{"formula": "Ag₂S", "sg": "Cmcm", "case": "+3% uniaxial strain along [100]", "xc": "DFT-PBE", "calculated lowest direct bandgap [eV]": 1.166, "experimental value": "unstrained Ag2S (P21/c): band gap 0.92 eV"}
{"formula": "SnPb₂SeTe₂", "sg": "P3̄m1", "xc": "DFT-r2SCAN", "calculated lowest direct bandgap [eV]": 0.611}
{"formula": "B₃Sb₂As", "sg": "Imm2", "xc": "DFT-PBEsol", "calculated lowest direct bandgap [eV]": 1.177}
{"formula": "Al3AsSb2", "sg": "P3m1", "xc": "DFT-PBEsol", "calculated lowest direct bandgap [eV]": 0.279}
{"formula": "LiYZr2O6", "sg": "Amm2", "xc": "PBE0@PBE", "calculated lowest direct bandgap [eV]": 6.189}
{"formula": "SrHfO₃", "sg": "Imma", "xc": "DFT-PBE", "calculated lowest direct bandgap [eV]": 4.096, "experimental value": "SrHfO3 (Pnma): band gap 6.1 eV (film, spectroscopic ellipsometry)"}
{"formula": "wurtzite CdSe", "sg": "P6₃mc", "xc": "GW (G0W0 from PBE)", "calculated lowest direct bandgap [eV]": 1.146, "experimental value": "band gap 1.74 eV (α, 298 K)"}
{"formula": "GeSiO₄", "sg": "Cmmm", "case": "-1.2% uniaxial strain along [001]", "xc": "GW (G0W0 from PBE)", "calculated lowest direct bandgap [eV]": 5.707}
{"formula": "Li₂TaNbO₆", "sg": "R3", "case": "-2.25% uniaxial strain along [0001], other dimensions held", "xc": "HSE06@PBE", "calculated lowest direct bandgap [eV]": 5.610}
{"formula": "In₂ScGa₂AlN₆", "sg": "Cm", "case": "+0.5% uniaxial strain along [001]", "xc": "DFT-PBEsol", "calculated lowest direct bandgap [eV]": 1.428}
{"formula": "beta-Si₃N₄", "case": "started as P63", "xc": "DFT-HSE06", "calculated lowest direct bandgap [eV]": 5.936, "experimental value": "Si3N4 (cubic spinel, Fd-3m): band gap 4.8 eV (powder, soft X-ray absorption and emission spectroscopy)"}
{"formula": "rock-salt PbTe", "sg": "Fm3̄m", "case": "+1.2% uniaxial strain along [001]", "xc": "DFT (LDA)", "calculated lowest direct bandgap [eV]": 0.579, "experimental value": "unstrained PbTe (rocksalt, Fm-3m): smallest direct gap 0.32 eV (300 K)"}
{"formula": "SnGe₁₃", "sg": "Cm", "case": "-2% biaxial strain in the (010) plane", "xc": "PBE0", "calculated lowest direct bandgap [eV]": 0.769}
{"formula": "wurtzite MgSe", "sg": "P6₃mc", "xc": "GW (G0W0 from PBE)", "calculated lowest direct bandgap [eV]": 4.026, "experimental value": "MgSe (zinc blende, F-43m): band gap 4.05 eV (300 K)"}
{"formula": "In₂AlP₂As", "sg": "P3m1", "case": "at 6 GPa", "xc": "HSE06@PBE", "calculated lowest direct bandgap [eV]": 1.762}
{"formula": "YSc3In2N6", "sg": "Cm", "case": "-2.25% uniaxial strain along [100]", "xc": "WC", "calculated lowest direct bandgap [eV]": 0.944}
{"formula": "InAlO₃", "sg": "R3c", "case": "on the lattice of GaAlO3", "xc": "PW91", "calculated lowest direct bandgap [eV]": 2.706}
{"formula": "moganite (SiO₂)", "sg": "C2/c", "case": "-1% uniaxial strain along [001]", "xc": "DFT (LDA)", "calculated lowest direct bandgap [eV]": 5.931, "experimental value": "unstrained SiO2 (P42/mnm): optical gap 8.75 eV (single crystal, 290 K, optical absorption threshold)"}
{"formula": "Mg3Sb2", "sg": "P-3m1", "xc": "DFT-r2SCAN", "calculated lowest direct bandgap [eV]": 1.747}
{"formula": "AlInN₂", "sg": "P3m1", "case": "on the lattice of AlGaN2", "xc": "DFT-HSE06", "calculated lowest direct bandgap [eV]": 2.801, "experimental value": "Al0.5In0.5N (alloy, wurtzite, P63mc): optical gap 2.56 eV (film, sputtered on sapphire, degenerate n-type 10^20-10^21 cm-3, Burstein-Moss shifted)"}
{"formula": "InAl₃O₆", "sg": "Cm", "xc": "WC", "calculated lowest direct bandgap [eV]": 3.074}
{"formula": "cinnabar-type HgTe", "case": "+2.25% biaxial strain in the (0001) plane", "xc": "DFT-HSE06", "calculated lowest direct bandgap [eV]": 0.835, "experimental value": "unstrained HgTe (zincblende, F-43m): band gap 0.0 eV (298 K, zero-gap, direct)"}
{"formula": "AgAsNF", "sg": "R3m", "xc": "PW91", "calculated lowest direct bandgap [eV]": 1.456}
{"formula": "SrPbZrTiO₆", "sg": "Pmm2", "case": "+1.5% uniaxial strain along [001]", "xc": "DFT (LDA)", "calculated lowest direct bandgap [eV]": 2.726}
{"formula": "1T-HfSe₂", "sg": "P3̄m1", "xc": "DFT-HSE06", "calculated lowest direct bandgap [eV]": 2.167, "experimental value": "smallest direct gap 2.02 eV (1T, reflectivity)"}
{"formula": "Pb3Ti2O7", "sg": "I4/mmm", "xc": "HSE03", "calculated lowest direct bandgap [eV]": 2.891}
{"formula": "β-Ge3N4", "sg": "P63/m", "xc": "HSE06@PBE", "calculated lowest direct bandgap [eV]": 3.855}
{"formula": "In₃GaP₄", "sg": "P4̄3m", "xc": "HSEsol", "calculated lowest direct bandgap [eV]": 1.598, "experimental value": "In0.75Ga0.25P (P63mc): band gap 1.6 eV (nanostructure, 10 K, photoluminescence assigned to band-to-band emission)"}
{"formula": "LuSi₂TaO₈", "sg": "I4̄", "case": "+2.4% biaxial strain in the (001) plane, other dimensions held", "xc": "HSE06@PBE", "calculated lowest direct bandgap [eV]": 5.288}
{"formula": "GeSnI₄", "case": "sheet, -0.75% biaxial strain in its plane", "xc": "HSE06+D3(BJ)", "calculated lowest direct bandgap [eV]": 3.034}
{"formula": "wurtzite GaAs", "sg": "P63mc", "xc": "HSE06+D3(BJ)", "calculated lowest direct bandgap [eV]": 1.406, "experimental value": "GaAs (sphalerite, F-43m): band gap 1.42 eV (298 K)"}
{"formula": "galena (PbS)", "sg": "Fm3̄m", "xc": "DFT (LDA)", "remark": "doubtful: the gap is so narrow that the bands may be crossed or inverted", "calculated lowest direct bandgap [eV]": 0.078, "experimental value": "smallest direct gap 0.41 eV (rocksalt, 300 K, direct)"}